DFT results

| crystal | space group | case | functional | remark | result | lab value |
|---|---|---|---|---|---|---|
| Ge₃Sn | P4̄m2, No. 115 | - | PET-OMAD-S (machine-learned potential) | - | bulk elastic modulus 54 GPa | - |
| Sr₂Zr₂Bi₃Cl₃ | Amm2, No. 38 | - | DFT-PBE | - | volume 33.3 Å3/atom | - |
| Ge₇C | P3m1, No. 156 | - | DFT-PBEsol | - | volume 20.1 Å3/atom | - |
| Cr₂MnP₃ | P3̄m1, No. 164 | constrained to the Cr₂MnAs₃ lattice | DFT-PBE | - | net magnetization 1.23 μ_B/atom | - |
| Si₃Sb₄ | P6₃/m, No. 176 | - | PET-OMAD-S (machine-learned potential) | - | elastic modulus C44 15.77 GPa | - |
| β-Mo₂N | - | - | DFT (LDA) | - | near-Fermi-level density of states (DOS, window half-width ≈ 0.2 eV) 0.665 states/eV per atom | - |
| Ru2Ni | P-3m1 | - | PET-OMat-S (machine-learned potential) | - | volume 13.0 Å3/atom | - |
| Ti3Sb | Pm-3n | - | SevenNet-l3i5 (machine-learned potential) | - | E_form -0.46 eV/atom | - |
| W₃Fe | R3̄m, No. 166 | - | DFT (LDA) | - | near-Fermi-level density of states (DOS, window half-width ≈ 0.2 eV) 0.850 states/eV per atom; mean magnitude of the group velocity on the Fermi surface 4.451 10⁵ m/s; spin polarization near E_F 22.53 %; largest atomic spin magnetic moment 1.881 μB | - |
| MgCdTe₂ | P3m1, No. 156 | +3% uniaxial deformation along [112̄0] | PBE0@PBE | - | calculated smallest direct gap 2.800 eV | - |
| Zr6Co16Ge7 | Fm-3m | - | DFT-PBE | - | largest atomic spin magnetic moment 0.000 μB | - |
| Ba₃ZrRu₂O₉ | P3̄m1, No. 164 | - | DFT-r2SCAN | - | volume 13.5 Å3/atom | Ba3ZrRu2O9 (P63/mmc): volume 13.76 Å³/atom (diffraction) |
| Sr2ZrNbO6 | P4/mmm | - | SevenNet-0 (machine-learned potential) | without LO-TO splitting | highest optical phonon frequency at Γ 670 cm⁻¹ | - |
| Sn₃GeSi₆ | R3m, No. 160 | - | RPBE | doubtful: it includes the strain energy of another functional's geometry | E_form 0.17 eV/atom | - |
| Sr₂HfTiO₆ | P4/mmm, No. 123 | - | DFT-PBEsol | - | E_form -3.30 eV/atom | - |
| Ba2YNbO6 | Fm-3m | +1% biaxial strain in the (111) plane, other dimensions held | DFT-PBE | - | average nearest-neighbor distance 2.240 angstrom; minimum first-shell distance around Nb 2.017 angstrom; first-shell Nb bond distance (max.) 2.017 angstrom | - |
| MnP-type FeAs | - | pressure: 5 GPa | DFT-r2SCAN | doubtful | near-Fermi-level density of states (DOS, window half-width ≈ 0.2 eV) 0.086 states/eV per atom | - |
| RuCuAl₄ | P4/mmm, No. 123 | under biaxial strain of +2% in the (001) plane | DFT-r2SCAN | doubtful | elastic strain energy 8.541 meV/atom | - |
| cubic perovskite PbSnO₃ | - | - | DFT-HSE06 | - | calculated energy band gap 3.09 eV | PbSnO3 (Fd-3m): band gap 2.8 eV (powder, UV-vis diffuse reflectance) |
| K₂CoNiF₆ | P4/mmm, No. 123 | under biaxial strain of -0.5% in the (001) plane | DFT-PBEsol | doubtful: the run may have ended in a false, metastable or unconverged electronic or spin state | near-Fermi-level density of states (DOS, window half-width ≈ 0.2 eV) 0.752 states/eV per atom; spin polarization near E_F -64.87 %; largest atomic spin magnetic moment 2.617 μB; elastic strain energy 0.259 meV/atom; average in-plane stress (tensile positive) -0.020 GPa | - |
| Ba₂AsVO₆ | Pm, No. 6 | constrained to the Ba₂SbVO₆ lattice | DFT-r2SCAN | doubtful: the k-mesh, or the interpolation on it, may be too coarse | net magnetization 0.07 μ_B/atom | - |
| Lu₃CuS₃Te₂ | P6̄2m, No. 189 | under biaxial strain of +1.5% in the (101̄0) plane | DFT-PBE | - | volume 36.8 Å3/atom | - |
| TiTaNbN₃ | Imm2, No. 44 | under biaxial strain of +2.4% in the (010) plane | DFT-PBE | - | near-Fermi-level density of states (DOS, window half-width ≈ 0.2 eV) 0.350 states/eV per atom | - |
| BaMn₃Co₄O₁₂ | Im3̄, No. 204 | - | PBE+U | - | E_form -1.69 eV/atom | - |